r²SCAN gives CdNb2O6 [C2/m] (-1.2% biaxial strain in the (001) plane) a lattice constant a of 9.875 Å, a cell parameter along the b axis of 3.741 Å, a unit-cell edge length c of 7.107 Å, a ρ of 5.492 g/cm^3, a nearest-neighbor distance averaged over all atoms of 1.901 Å and a shortest bond length from Cd to its first coordination sphere of 2.254 Å. Experimentally, unstrained CdNb2O6 (Pbcn) has a density of 5.93 g/cm³ (single crystal, 290 K).
r²SCAN predicts that CuV3O8 [C2/m] (+0.5% biaxial strain in the (010) plane) (remark: doubtful) has a lattice constant a of 8.275 Å, a cell parameter along the b axis of 5.528 Å, a unit-cell edge length c of 6.391 Å, a ρ of 3.920 g/cm^3, a nearest-neighbor distance averaged over all atoms of 1.734 Å and a shortest bond length from Cu to its first coordination sphere of 1.889 Å.
r²SCAN predicts that Cu2GeS3 [Imm2] (+0.5% biaxial strain in the (001) plane) has a lattice constant a of 3.765 Å, a cell parameter along the b axis of 11.16 Å, a unit-cell edge length c of 5.244 Å, a ρ of 4.461 g/cm^3, a nearest-neighbor distance averaged over all atoms of 2.249 Å and a shortest bond length from Cu to its first coordination sphere of 2.274 Å. As measured, unstrained Cu2GeS3 (β, cubic, F-43m) has a density of 4.45 g/cm³ (experimental).
PBEsol predicts that A15 V3Ga [Pm-3n] (no spin) has a lattice constant a of 4.724 Å, a ρ of 7.010 g/cm^3 and a nearest-neighbor distance averaged over all atoms of 2.432 Å. In the lab, V3Ga (A15, Pm-3n) shows a = 4.817 Å. In the lab, V3Ga (Pm-3n) shows a density of 6.64 g/cm³ (x-ray lattice parameters).
PBEsol gives TmBi2O4Cl [P4/mmm] a lattice constant a of 3.824 Å, a unit-cell edge length c of 8.841 Å, a ρ of 8.816 g/cm^3 and a nearest-neighbor distance averaged over all atoms of 2.374 Å. Measurements on it find a = 3.833, c = 8.868 Å (diffraction).
r²SCAN predicts that Zr3Rh2Ga4 [P-6] (at 4 GPa) has a lattice constant a of 6.885 Å, a unit-cell edge length c of 3.670 Å, a ρ of 8.359 g/cm^3, a nearest-neighbor distance averaged over all atoms of 2.630 Å, a shortest bond length from Zr to its first coordination sphere of 2.756 Å and a longest Zr–neighbour distance in the first coordination sphere of 3.073 Å.
r²SCAN gives RuPd5 [C2/m] (-1.6% uniaxial strain along [100]) a lattice constant a of 4.684 Å, a cell parameter along the b axis of 8.318 Å, a unit-cell edge length c of 4.741 Å, a ρ of 12.00 g/cm^3, a nearest-neighbor distance averaged over all atoms of 2.713 Å and a shortest bond length from Pd to its first coordination sphere of 2.706 Å.
HSE06+D3 gives C18H10F6 [P-1] (at 4 GPa) a lattice constant a of 6.530 Å, a cell parameter along the b axis of 6.484 Å, a unit-cell edge length c of 7.037 Å, a ρ of 1.940 g/cm^3, a nearest-neighbor distance averaged over all atoms of 1.191 Å and a shortest bond length from F to its first coordination sphere of 1.340 Å.
PBEsol gives TeSe3O [P1] (-1.5% biaxial strain in the (001) plane) a lattice constant a of 3.999 Å, a cell parameter along the b axis of 6.147 Å, a unit-cell edge length c of 9.841 Å, a ρ of 5.398 g/cm^3, a nearest-neighbor distance averaged over all atoms of 2.250 Å and a shortest bond length from Se to its first coordination sphere of 2.328 Å.
PBEsol predicts that EuNi5 [P6/mmm] has a lattice constant a of 4.874 Å, a unit-cell edge length c of 3.889 Å, a ρ of 9.246 g/cm^3 and a nearest-neighbor distance averaged over all atoms of 2.469 Å. When it is measured, a = 4.911, c = 3.965 Å (CaCu5 type) and the density is 8.96 g/cm³ (CaCu5 type, X-ray density from lattice constants).
r²SCAN gives Cu10AlIn [P-62m] a lattice constant a of 4.509 Å, a unit-cell edge length c of 8.503 Å, a ρ of 8.620 g/cm^3, a nearest-neighbor distance averaged over all atoms of 2.557 Å, a shortest bond length from Cu to its first coordination sphere of 2.537 Å and a longest Cu–neighbour distance in the first coordination sphere of 2.682 Å.
r²SCAN gives PtRhNiAl3 [P4mm] (+1.2% uniaxial strain along [110]) a lattice constant a of 2.960 Å, a unit-cell edge length c of 9.024 Å, a ρ of 9.190 g/cm^3, a nearest-neighbor distance averaged over all atoms of 2.541 Å, a shortest bond length from Pt to its first coordination sphere of 2.633 Å and a longest Pt–neighbour distance in the first coordination sphere of 3.095 Å.